How well do first-principles methods describe Ta2N (P-31m)?

Lattice constant c. Calculations give 4.959 Å with GGA-PBE, 4.917 Å with GGA-PBEsol and 4.932 Å with r²SCAN. Measurements give 4.919 Å (β).

Lattice constant a. Calculations give 5.263 Å with GGA-PBEsol, 5.29 Å with r²SCAN and 5.316 Å with GGA-PBE. In the lab it is 5.255 Å (trigonal) and 5.285 Å.

Formation energy. Calculations give -0.942 eV/atom with PET-OMat-S (machine-learned potential), -1.081 eV/atom with PET-OMAD-S (machine-learned potential), -0.907 eV/atom with MACE-MPA-0 (machine-learned potential), -0.799 eV/atom with rMS-RPBEl, -1.094 eV/atom with vdW-DF3-opt1, -0.956 eV/atom with LAK, -1.04 eV/atom with HSE, -1.035 eV/atom with r²SCAN, -1.089 eV/atom with r2SCAN+rVV10, -1.057 eV/atom with GGA-PBEsol, -0.917 eV/atom with GGA-PBE, -1.204 eV/atom with LDA, -1.032 eV/atom with r2SCAN+SOC and -1.05 eV/atom with PET-MAD-S 1.6 (machine-learned potential). Experiment gives -270.7 kJ/mol, or -0.9352 eV/atom (formation enthalpy, 298.15 K, combustion bomb calorimetry).